Simulation summary

ordered Hg<sub>0.5</sub>Zn<sub>0.5</sub>Te (No. 156) | PBE0 | calculated minimum direct energy gap 1.490 eV
PTaF<sub>8</sub> (No. 65) | r2SCAN meta-GGA | calculated minimum direct energy gap 2.806 eV
SrAl2TiO6 (I-42m) | DFT (PBEsol) | calculated minimum direct energy gap 1.651 eV
NiAs-type BaO (No. 194), +1% biaxial strain parallel to (0001), zero out-of-plane strain | GW (G₀W₀@PBEsol) | calculated minimum direct energy gap 3.732 eV; vs experiment: unstrained BaO (NaCl type, Fm-3m): smallest direct gap 3.98 eV (single crystal, 2 K, direct gap at X point)
Zr<sub>2</sub>CeCaO<sub>7</sub> (No. 74), +1.5% equibiaxial strain in (100) | DFT (PBE) | calculated minimum direct energy gap 1.042 eV
hexagonal LaCl<sub>3</sub>, pressure: 4 GPa | DFT (PBEsol) | calculated minimum direct energy gap 4.040 eV; vs experiment: LaCl3 (P63/m) at ambient pressure: band gap 7.0 eV
AlGa3O6 (R3), +1% biaxial strain in the (0001) plane | PBE+D3 | calculated minimum direct energy gap 3.049 eV; vs experiment: Al0.5Ga1.5O3 (alloy, monoclinic beta, C2/m): band gap 5.15 eV (film, XPS energy loss onset)
AlAs (P63mc), on the lattice of AlP | r2SCAN meta-GGA | calculated minimum direct energy gap 2.691 eV; vs experiment: unstrained AlAs (F-43m): smallest direct gap 3.1 eV
Mo<sub>3</sub>WSe<sub>3</sub>S<sub>3</sub>Te<sub>2</sub> (No. 6) | HSE06@PBE | calculated minimum direct energy gap 1.331 eV
NbLuO<sub>4</sub> (No. 65) | HSE06@PBE | calculated minimum direct energy gap 4.339 eV
ZnSiN2 (P3m1), +0.8% uniaxial strain along [1-100] | r2SCAN meta-GGA | calculated minimum direct energy gap 1.078 eV
GaAl<sub>2</sub>InO<sub>6</sub> (No. 146), +1% equibiaxial strain in (0001) | HSE06 hybrid DFT | calculated minimum direct energy gap 4.435 eV
HfSe2, sheet | DFT-LDA | calculated minimum direct energy gap 1.297 eV
ordered Sc<sub>0.75</sub>In<sub>0.25</sub>N (No. 12), -1% equibiaxial strain in (001) | revPBE | calculated minimum direct energy gap 1.515 eV
wurtzite BN, -2% equibiaxial strain in (11-20) | HSE06@PBE | calculated minimum direct energy gap 9.870 eV; vs experiment: BN (hexagonal (h-BN), P63/mmc): smallest direct gap 6.45 eV (film, doped, 300 K, photocurrent excitation spectroscopy)
PbO (No. 186) | vdW-DF-cx (remark: doubtful: it relaxed to a cell whose proportions differ from the given one's by over 8%) | calculated minimum direct energy gap 1.398 eV; vs experiment: PbO (P4/nmm): smallest direct gap 2.84 eV (300 K, optical absorption)